Calculated properties

As measured, TiO (phase not stated) has a work function of 4.7 eV (photoemission spectroscopy). According to DFT (r2SCAN), the (010) face of monoclinic titanium monoxide (4.1 Å thick film) has a work function of 2.6 eV. At the DFT (LDA) level, an ultrathin sheet of TaHfSe4 in P2/m (N = 2 layers) shows a work function of 5.1 eV. According to rev-vdW-DF2, an ultrathin sheet of GeBiSbSe4 in R3m (number of layers: 1) (remark: doubtful) has a work function of 5.0 eV. According to DFT-PBEsol, the (100) face of Ni3Pt2 in C2/m (7.5 Å thick film) has a work function of 5.1 eV. At the DFT (r2SCAN) level, a thin (110)-oriented layer of FeAl (iron monoaluminide) (~8 Å thick, outermost Al replaced by Co) (remark: doubtful) shows a work function of 5.0 eV. According to DFT (r2SCAN), the (0001) face of Au3Sc in P6_3/mmc (4.8 Å thick film) (remark: doubtful) has a work function of 4.4 eV. According to PBE+D3(BJ), an ultrathin sheet of MoPI in P6_3mc (N = 5 layers) (remark: doubtful) has a work function of 5.2 eV. At the DFT-PBEsol level, titanium-site antimony in a sheet of TiSe2 (titanium diselenide) (doped with 25% antimony, biaxially strained in-plane by +3%) shows a work function of 5.4 eV. Measurements on the (001) surface of TiC (Fm-3m) find a work function of 3.8 eV ((001) face, experiment quoted from Oshima et al.). At the DFT-PBE level, the (001) face of cubic titanium monocarbide (12.9 Å thick film) shows a work function of 4.5 eV. At the r2SCAN+D3(BJ) level, an ultrathin sheet of ZrHfSe2Te2 in P2/m (number of layers: 1) shows a work function of 5.0 eV. At the DFT-PBEsol level, the (001) face of natroxalate (NaCO2) (20.8 Å thick film) (remark: doubtful) shows a work function of 4.4 eV. According to DFT-PBEsol, the (010) face of CrTiH in Amm2 (4.8 Å thick film) (remark: doubtful) has a work function of 4.0 eV. According to DFT-PBEsol, the (10-10) surface of Ta2NbP3 in P-62m (9.9 Å film) has a work function of 4.2 eV. At the DFT-PBEsol level, the (110) face of Ru2GeSi in P4/mmm (4.2 Å thick film) shows a work function of 4.9 eV. According to r2SCAN+D3(BJ), the (110) face of Al2CaC2 in P2/m (10.0 Å thick film) has a work function of 3.3 eV. At the DFT-PBEsol level, the (111) face of Ir3V in Pm-3m (4.4 Å thick film) shows a work function of 5.1 eV.